{"formula": "orthorhombic Cu2O2Tl(010)", "sg": "#57", "xc": "DFT-r2SCAN", "valence band maximum below the vacuum level [eV]": 3.7}
{"formula": "DyInO3", "sg": "P63cm", "xc": "DFT-r2SCAN", "remark": "4f levels left out", "calculated band-gap energy [eV]": 2.6}
{"formula": "PdSi64", "sg": "P-43m", "case": "interstitial Cu", "xc": "the study of a defect (r²SCAN, against HSE06's band edges)", "ΔE_f of the defect at midgap under optimal growth conditions for its formation [eV]": 1.32, "formation energy of the interstitial with the Fermi level at midgap, referenced to the pure element [eV]": 1.22}
{"formula": "orthorhombic Ba2SiO4", "sg": "Pnma", "xc": "DD-r²SCANH with spin-orbit coupling", "calculated band-gap energy [eV]": 8.0}
{"formula": "orthorhombic Ca3Ge3Ni2", "sg": "#63", "xc": "DFT-r2SCAN", "formation enthalpy [eV/atom]": -0.6}
{"formula": "tetragonal CsLiTe2Zn", "sg": "#119", "case": "neutral zinc-site vacancy (VZn)", "xc": "r²SCAN+rVV10", "M_tot(with vacancy) − M_tot(pristine) [μB]": 0.00}
{"formula": "stannite-type CuGaS4Zn2", "xc": "DFT-HSE06", "valence-band N_v*K* at the HSE06 level": 1.2, "hole mass m_h along the lowest-mass direction with the HSE06 hybrid functional [mₑ]": 0.85, "HSE06-calculated hole mass m_h along the highest-mass direction [mₑ]": 0.99, "smallest HSE06 direct gap between the top two valence bands near the band edge [eV]": 0.04, "assured hole complexity factor calculated with the HSE06 hybrid functional": 1.2, "assured valence-band density of states effective mass at the HSE06 level [mₑ]": 1.08}
{"formula": "LuTaO4", "sg": "P2/c", "xc": "DFT-HSE06", "volume [Å^3/atom]": 12, "observed": "volume = 11.92 Å³/atom (diffraction)"}
{"formula": "tetragonal carbon dioxide", "sg": "#136", "case": "substitutional boron on the carbon site (BC)", "xc": "r²SCAN+rVV10, against HSE06's band edges", "remark": "relaxed again to a volume 9% smaller than its try's", "E_A − E_V [eV]": 3.90, "deepest defect transition level, from the nearer of the VBM and CBM [eV]": 3.90, "defect-related photoluminescence (PL) peak energy [eV]": 4.24, "classical carrier capture barrier ΔE_b [eV]": 15.57}
{"formula": "rhombohedral GeSc2Te4", "sg": "#166", "xc": "DFT-r2SCAN", "incompressibility [GPa]": 25}
{"formula": "alpha-magnesium nitride", "case": "substitutional cobalt on the magnesium site (CoMg)", "xc": "the study of a defect in HSE06 (with r²SCAN's lattice and size correction)", "HSE06 donor charge transition level below the conduction band minimum [eV]": 1.79, "min(E_T − E_V, E_C − E_T) for the deepest defect level in HSE06 [eV]": 0.95}
{"formula": "tetragonal MoNZr(001)", "sg": "#129", "xc": "DFT-r2SCAN", "work function φ [eV]": 2.8}
{"formula": "HoIr", "sg": "Pm-3m", "case": "(110) surface", "xc": "DFT-r2SCAN", "work function φ [eV]": 3.8}
{"formula": "orthorhombic ReTiW2(010)", "sg": "#71", "xc": "DFT-PBEsol", "work function φ [eV]": 4.7}
{"formula": "tetragonal La31V", "sg": "#123", "xc": "DFT-r2SCAN", "volume [Å^3/atom]": 37}
{"formula": "monoclinic Cu2OSc6(10-1)", "sg": "#14", "xc": "DFT-r2SCAN", "surface energy γ [J/m²]": 1.6}
{"formula": "orthorhombic GeHfRh(210)", "sg": "#62", "xc": "DFT-r2SCAN", "surface energy γ [J/m²]": 1.8}
{"formula": "orthorhombic AlCeNi4", "sg": "#65", "xc": "DFT-r2SCAN", "remark": "the magnetic order is undecided", "maximum atomic magnetic moment μ_max [μB]": 0.34, "magnetisation μ_0M [T]": 0.05, "abs(P(E_F)) [%]": 39, "energy advantage of parallel spin alignment over the best alternative arrangement [meV per magnetic atom]": 1}
{"formula": "Na2BeSnS4", "sg": "I-4", "case": "(121) surface", "xc": "DFT-r2SCAN", "surface energy γ [J/m²]": 0.5}
{"formula": "Ba3Ag4Bi4", "sg": "Immm", "xc": "DFT-r2SCAN", "formation enthalpy [eV/atom]": -0.6}
{"formula": "tetragonal Fe4Ge2Tm", "sg": "#136", "xc": "DFT-r2SCAN", "volume [Å^3/atom]": 15}
{"formula": "Mg2ZrSn", "sg": "P4/mmm", "case": "(111) surface", "xc": "DFT-r2SCAN", "remark": "on (111), next to Mg and Zr", "E_ads(dissociated H2, adjacent fragments, r2SCAN) [eV]": -1.92}
{"formula": "rhombohedral NaO2Tl", "sg": "#166", "xc": "r²SCAN+rVV10", "volume [Å^3/atom]": 13}
{"formula": "pyrite-type RuS2", "sg": "Pa-3", "xc": "DFT-r2SCAN", "lightest principal electron mass [mₑ]": 0.38, "effective electron mass m_n* in the direction of largest mass [mₑ]": 0.38, "energy separation to the next conduction band at the CBM [eV]": 1.95, "smallest splitting between the lowest and next conduction bands near the conduction band minimum [eV]": 1.77, "absolute CBM offset between spin channels [eV]": 0.00, "m_h* along the lightest direction [mₑ]": 1.82}
{"formula": "monoclinic S16Se16TiY15", "sg": "#5", "xc": "DFT-r2SCAN", "volumetric mass density [g cm⁻³]": 4.63, "energy relative to the most stable decomposition products [meV per atom]": 11, "cohesive energy per atom [eV/atom]": 5.12, "DOS(E_F) [per eV per atom]": 0.03}
{"formula": "La5IrSe4", "sg": "I4/m", "case": "(110) surface", "xc": "DFT-r2SCAN", "surface energy γ [J/m²]": 0.7}
{"formula": "trigonal Co3Ge2Mn", "sg": "#164", "xc": "DFT-r2SCAN", "G-modulus [GPa]": 88, "elastic modulus [GPa]": 228}
{"formula": "MnAsS3", "sg": "C2/m", "case": "(20-1) surface", "xc": "r²SCAN+rVV10", "remark": "perhaps lowered by a distortion", "surface energy γ [J/m²]": 0.4}
{"formula": "tetragonal AgGa5S4Se4", "sg": "#81", "xc": "DFT-r2SCAN", "hole self-trapping energy [eV]": 0.15, "STH level depth [eV]": 0.38}
{"formula": "tetragonal Ni2P2Sm(001)", "sg": "#139", "case": "non-spin-polarized", "xc": "DFT-r2SCAN", "work function φ [eV]": 2.5}
{"formula": "LuGa2", "sg": "Cmmm", "xc": "DFT-r2SCAN", "volume [Å^3/atom]": 19}
{"formula": "monoclinic As7Hg8MnP8", "sg": "#8", "xc": "r²SCAN+rVV10", "G-modulus [GPa]": 11, "elastic modulus [GPa]": 30}